BaGd2Si3O10 (P21/m): calculated and measured properties

Volume: lab: 13.84 Å³/atom (diffraction) | calculated: r²SCAN 13.89 Å³/atom